First-principles data

Calculations on Ba2Mn2Sb2O (P63/mmc) with r²SCAN (remark: not the ground state) yield a N(E) within ~0.4 eV of EF of 0.083 states/eV per atom, an electron spin polarization in an energy window around EF of -12.42 % and a maximum spin magnetic moment on a single atom of 3.815 Bohr magnetons. With HSE06@PBE, we obtain for HfZrO4 (R-3m) a calculated band-gap energy of 5.5 eV. Calculations on WTiN2 (P-3m1) with r²SCAN (remark: doubtful: it includes the strain energy of another functional's geometry) yield a ΔHf of -1.0 eV/atom. With PBEsol, we obtain for TaP (I41md) (-4.5% strain applied along the [100] axis) (remark: without LO-TO splitting) an ω_max(Γ) of 414 cm-1. Measurements on unstrained TaP (I41md) find a highest zone-centre phonon of 411 cm⁻¹ (single crystal, Raman at room temperature). Calculations on GaAl6PAs6 (Imm2) (sheared by +4.5% between the [010] and [100] axes) with LAK yield a harmonic average of the effective mass of holes over crystal directions of 0.304 m_0. With PET-OMat-S+D3(BJ) (machine-learned potential), we obtain for Cu2PbTiSe4 (I-4) a lowest optical-branch frequency at the BZ center (negative for an imaginary mode) of 28.07 cm-1. With HSE06@PBE, we obtain for Ca3MgF8 (Cmmm) (-3% biaxial strain in the (010) plane, other dimensions held) a calculated min. direct gap of 9.059 eV. Calculations on BaSb2O6 (P-31m) with PBE yield a mean atomic volume of 16 Å^3/atom. Measurements on BaSb2O6 (P-31m) find a volume of 15.59 Å³/atom (294 K, diffraction). Calculations on TaNb2N3 (R32) (-2% biaxial strain parallel to (0001)) with PBEsol yield a mean atomic volume of 10 Å^3/atom. With HSEsol, we obtain for ordered Ge0.5Si0.5O2 (P21) (+1.5% strain applied along the [100] axis) a calculated band-gap energy of 6.4 eV. Calculations on Mg2ZrSnO6 (P4/mmm) with SCAN yield an electron band mass of 0.29 m_0. Calculations on cubic perovskite BaZrO3 (+1.2% strain applied along the [111] axis) with rigid-ion Morse (force field) yield a lowest optical-branch frequency at the BZ center (negative for an imaginary mode) of 128.3 cm-1. With r²SCAN, we obtain for Pd an incompressibility of 186 GPa. In the lab, Pd (Fm-3m) shows a bulk modulus of 189 GPa (fcc, 293 K, adiabatic). With PET-OMAD-S (machine-learned potential), we obtain for ordered Ta0.5Nb0.5Sb (Pc) a shear modulus (VRH average) of 65.39 GPa, a Young's modulus E in the Hill approximation of 169.8 GPa, a VRH Poisson's ratio of 0.298, a polycrystalline longitudinal elastic wave velocity vl of 4.686 km s⁻¹, a transverse wave speed cT in a polycrystalline solid of 2.512 km s⁻¹ and a ΘD (elastic) of 304.0 K. Calculations on Sr2HfTiO6 (Amm2) (-1.5% biaxial strain parallel to (100)) with PBE yield an a of 8.067 angstrom, a unit-cell edge length b of 5.689 angstrom, a unit cell dimension c of 5.757 angstrom, a density of 6.255 g/cm3, an average distance from each atom to its closest neighbor of 2.083 angstrom and a smallest first-neighbour distance of strontium of 2.670 angstrom. Calculations on Fe6CoNi (P4/mmm) with PBEsol yield a ΔHf of 0.0 eV/atom. Calculations on ordered Ge0.5Si2.5N4 (R-3m) (9 GPa) with GFN1-xTB (tight binding) (remark: doubtful) yield a harmonic average of the effective mass of holes over crystal directions of 3.328 m_0. With WC, we obtain for Ta3VO10 (Pm) a mean atomic volume of 13 Å^3/atom. Calculations on ZrTi3O8 (C222) (+1.5% biaxial strain in the (010) plane) with HSE06 yield a calculated band-gap energy of 3.5 eV. With PBEsol, we obtain for IrCoAl4 (Cmmm) (+1.5% strain applied along the [100] axis) a longest Ir bond length in the first coordination shell of 2.749 angstrom and a mean strain normal to the load axis of -0.367 %. With PBE, we obtain for Pd2Pt2GeSi (P-6m2) a N(E) within ~0.2 eV of EF of 0.570 states/eV per atom. Calculations on CuAu-type NaBi with r²SCAN (remark: without LO-TO splitting) yield an ω_max(Γ) of 160 cm-1. With PBEsol, we obtain for Pu2C3-type Y2C3 (-0.5% strain applied along the [111] axis) an a of 8.145 angstrom, a density of 5.257 g/cm3, an average distance from each atom to its closest neighbor of 1.796 angstrom, a smallest first-neighbour distance of carbon of 1.339 angstrom, a longest C bond length in the first coordination shell of 1.339 angstrom and a mean strain normal to the load axis of 0.225 %. Experiment gives Y2C3 (Pu2C3 type, I-43d) a density of 5.09 g/cm³ (X-ray density; prepared at 70 kbar, 1300 C, X-ray diffraction). Experiment gives unstrained Y2C3 (Pu2C3 type, I-43d) a = 8.226 Å. Calculations on VFe10Pd12C6 (F-43m) with PBE yield a total magnetic moment per atom of 0.6 μ_B/atom.